DFT results

## monoclinic Pt<sub>2</sub>CrS<sub>6</sub> (C2/m)
r²SCAN+rVV10 results
μ_Cr: 2.60 μ_B

## LuNi2O4 (Fd-3m)
r2SCAN results
μ_Ni: 1.33 μ_B
μ_O: 0.05 μ_B

## rhombohedral BaSr<sub>2</sub>Zn<sub>2</sub>Ga<sub>2</sub> (R-3m)
r²SCAN+rVV10 results
μ_Ba: 0.04 μ_B
μ_Sr: 0.03 μ_B

## GdBr2F (P63/mmc)
r²SCAN+rVV10 results
μ_Gd: 6.88 μ_B

## AgMnTe4 (C2/m)
r²SCAN+rVV10 results
μ_Mn: 3.90 μ_B

## rutile VO<sub>2</sub> (P4<sub>2</sub>/mnm)
r2SCAN results
μ_V: 0.89 μ_B
μ_O: -0.08 μ_B

## Cu2PuBr8 (C2/m)
r²SCAN+rVV10 results
μ_Cu: -0.08 μ_B
μ_Pu: 4.21 μ_B

## rhombohedral Eu<sub>2</sub>TeBr<sub>2</sub> (R-3m)
r²SCAN+rVV10 results
μ_Eu: 6.88 μ_B
μ_Te: -0.06 μ_B
μ_Br: -0.03 μ_B

## CsMoH2Br8 (P-1)
r²SCAN+U+rVV10 results
μ_Mo: 1.06 μ_B

## trigonal Ti<sub>2</sub>WO<sub>6</sub> (P-31m)
r2SCAN results
μ_Ti: 0.37 μ_B
μ_W: 0.54 μ_B

## orthorhombic MnCoSi (Pnma)
r2SCAN results
μ_Mn: 3.36 μ_B
μ_Co: 0.83 μ_B
μ_Si: -0.10 μ_B
experiment: ordered moment 2.6 μB (for Mn, 4.2 K, neutron diffraction), ordered moment 0.6 μB (TiNiSi type, for Co, approximate)

## Pt3AlO8 (R-3m)
r²SCAN+rVV10 results
μ_Pt: 0.12 μ_B

## rhombohedral SrPu<sub>3</sub>Br<sub>8</sub> (R-3m)
r²SCAN+rVV10 results
μ_Pu: 5.52 μ_B

## hcp Co (P63/mmc)
r2SCAN results
μ_Co: 1.89 μ_B
experiment: ordered moment 1.71 μB (powder, for Co)

## trigonal Sr<sub>3</sub>Fe<sub>2</sub>RuO<sub>9</sub> (P-3m1)
r²SCAN+U results
μ_Fe: 3.73 μ_B
μ_Ru: -1.41 μ_B

## GeV2O6 (P-1)
r2SCAN results
μ_V: 0.80 μ_B